First-principles data

trigonal SnSiGe₂ (space group P3m1, trigonal) | DFT (LDA) | density of states within about 0.4 eV of the Fermi level 0.074 states/eV per atom
rhombohedral Nb₂CN (space group R3̄m, rhombohedral), Sb substituting for Nb (Sb_{Nb}), 1 in 14 | DFT (LDA) | substitution energy 5.84 eV
rhombohedral Co₃RuGeSi₃ (space group R3, rhombohedral) | DFT-PBE | density of states within about 0.4 eV of the Fermi level 0.530 states/eV per atom | spin polarisation near the Fermi level -28.46 % | largest spin moment on one atom 0.316 μB
orthorhombic Si₅CGe₄ (space group Imm2, orthorhombic), (100) slab, 3.7 Å film | DFT-PBEsol | electron affinity 4.38 eV
rhombohedral lithium antimonate (LiSbO₃) (space group R3̄, rhombohedral), (112̄0) slab, 5.2 Å film | r2SCAN+D3(BJ) | calculated band gap 2.61 eV
tetragonal In₂Sc₂YN₅ (space group I4mm, tetragonal), (110) slab, 4.7 Å film | DFT-PBE | electron affinity 3.52 eV
A15 Ti₃Sb, Cd substituting for Sb (Cd_{Sb}), 12.5% Cd | optB86b-vdW (remark: doubtful: the average over energy may be far from the value at the Fermi level itself, and can even change the other way) | density of states within about 0.4 eV of the Fermi level 1.502 states/eV per atom
InGaSc2O6 (space group R3) | DFT-PBE | energy of formation -2.57 eV/atom
trigonal Ga₂In₂Se₃Te (space group P3m1, trigonal), Sb substituting for Se (Sb_{Se}) (site 1 of 3), 1 in 12 | PBE+D3(BJ) (remark: doubtful) | net spin moment of the cell 0.214 μB | largest spin moment on one atom 0.044 μB
orthorhombic VTiO₄ (space group Cmmm, orthorhombic) | DFT-PBE | density of states within about 0.4 eV of the Fermi level 0.432 states/eV per atom | spin polarisation near the Fermi level 92.91 % | largest spin moment on one atom 0.952 μB
tetragonal Al₄CuTi (space group I4/mmm, tetragonal) | DFT-PBEsol | lattice constant a 6.328 Å | lattice constant c 5.481 Å
orthorhombic TlAgTe (space group Pnma, orthorhombic) | MACE-MPA-0 (machine-learned potential) | energy of formation -0.24 eV/atom; vs measured: formation enthalpy -63.6 kJ/mol (298 K, EMF)
B2 potassium chloride (space group Pm3̄m, cubic), (110) slab, 16.3 Å film | HSE06@PBE | calculated smallest direct gap 5.487 eV; vs measured: bulk KCl (Fm-3m): band gap 8.4 eV (direct)
rock-salt hafnium mononitride (space group Fm3̄m, cubic), (001) slab, 11.3 Å film | DFT-PBEsol | calculated band gap 0.00 eV; vs measured: bulk HfN (Fm-3m): band gap 0 eV (a metal, no gap)
monoclinic Al₂Li₂SeS₃ (space group Pm, monoclinic) | DFT-HSE06 (remark: doubtful: it includes the strain energy of another functional's geometry) | energy of mixing from LiAlS2 and LiAlSe2 in the R3m structure -13.70 meV/atom
CoCuSi2 (space group Pmn21), (100) surface, 8.5 Å film | DFT-PBEsol | work function 4.78 eV
C11b AlCr₂, (100) slab, 5.8 Å film | DFT-PBEsol (remark: doubtful) | surface energy 3.05 J/m2
indium(III) antimonide (InSb) | B3LYP | calculated band gap 0.93 eV; vs measured: band gap 0.17 eV (sphalerite, 300 K, direct)
Bi2SnGeO7 (space group Imma) | DFT-PBEsol (remark: doubtful: it includes the strain energy of another functional's geometry) | energy of mixing from Bi2Sn2O7 and Bi2Ge2O7 in the Fd-3m structure 0.623 meV/atom
monoclinic SnSSe (space group Cm, monoclinic), P substituting for Se (P_{Se}) (site 4 of 4), 1 in 8 | PBEsol+D3 | calculated widest gap near the Fermi level 0.260 eV | calculated gap between filled and empty levels 0.000 eV; vs measured: SnSSe (alloy, P-3m1): band gap 1.59 eV (nanostructure, diffuse reflectance)
Cd2TeSe (space group P-4m2), In substituting for Cd, 1 in 16 | PET-OMat-S (machine-learned potential) | substitution energy 0.38 eV
LuTiSi (space group P4/nmm), neutral O interstitial, 24-atom cell, from the pure elements | DFT-PBE | defect formation energy -4.43 eV
trigonal Mo₃WN₄ (space group P3̄m1, trigonal) | DFT-PBEsol (remark: doubtful: the average over energy may be far from the value at the Fermi level itself, and can even change the other way) | density of states within about 0.4 eV of the Fermi level 0.410 states/eV per atom
rhombohedral ScLuY₂O₆ (space group R3, rhombohedral) | DFT-PBE | mean electron mass 0.66 m_e